Computed values

| Crystal | Symmetry | Case | Theory | Remark | Result | experiment |
|---|---|---|---|---|---|---|
| MgO2Zn | R-3m, No. 166 | +2.4% biaxial strain in the (0001) plane | MACE-MPA-0 (machine-learned potential) | - | volume per atom 10.2 Å³ per atom | - |
| NiRu3 | Immm, No. 71 | at 3 GPa | DFT (PBEsol) | - | density of states within about 0.2 eV of the Fermi energy 1.098 states/eV per atom; mean carrier speed at the Fermi energy 3.488 10⁵ m/s | - |
| CCrHfN | Cm, No. 8 | - | WC | - | magnetic moment 0.00 Bohr magnetons per atom | - |
| Cu7InO4 | P2/m, No. 10 | -1% uniaxial strain along [001] | MACE-MPA-0 (machine-learned potential) | - | volume per atom 14.2 Å³ per atom | - |
| ReSe4Ti | P-6m2, No. 187 | at 2 GPa | PBE+D3(BJ) | - | volume per atom 19.5 Å³ per atom | - |
| ScN | P63/mmc | +1.5% biaxial strain in the (0001) plane, other dimensions held | GLLB-SC | - | hole eff. mass (directional harmonic avg.) 0.492 m_e | - |
| InNi2O6Sb | R3, No. 146 | +2% biaxial strain in the (0001) plane | HSEsol | - | magnetic moment 0.00 Bohr magnetons per atom | - |
| CdP2Zn2 | P-42m, No. 111 | at 15 GPa | hybrid DFT (HSE06) | - | calculated energy band gap 0.00 eV | - |
| AsIn4P3 | Cm, No. 8 | - | GFN1-xTB (tight binding) | - | volume per atom 26.9 Å³ per atom | - |
| cubic BaZrO3 | Pm-3m | - | MS2 | - | volume per atom 14.8 Å³ per atom | volume 14.73 Å³/atom (diffraction) |
| GaSbSe2Te | Cm, No. 8 | +1.2% uniaxial strain along [001] | PBE+D3(BJ) | - | density of states within about 0.2 eV of the Fermi energy 0.183 states/eV per atom; strain-induced change in total energy 0.614 meV atom⁻¹; uniaxial stress (+ tensile, − compressive) 0.649 GPa | - |
| HfNbO8Ti2 | Cmm2, No. 35 | +4.5% shear strain between [100] and [001] | PBE+U | doubtful | density of states within about 0.4 eV of the Fermi energy 0.358 states/eV per atom | - |
| YAlBN3 | P3m1 | - | PET-OMat-S (machine-learned potential) | - | min. optical phonon freq. at Γ (imag. as negative) -165.5 cm-1 | - |
| InAlP2 | P-4m2 | +1.6% biaxial strain in the (001) plane | PW91 | - | volume per atom 24.1 Å³ per atom | - |
| AlN3ScY | P3m1, No. 156 | - | DFT (PBE) | without LO-TO splitting | highest optical phonon frequency at Γ 647 cm-1 | - |
| B2 CdSc | Pm-3m, No. 221 | - | DFT (r2SCAN) | - | c44 63.34 GPa; Poisson's ratio (Voigt–Reuss–Hill average) 0.278; polycrystalline longitudinal sound velocity 4.578 km/s; vt (polycrystal) 2.540 km/s; θD from elastic constants 300.9 K | - |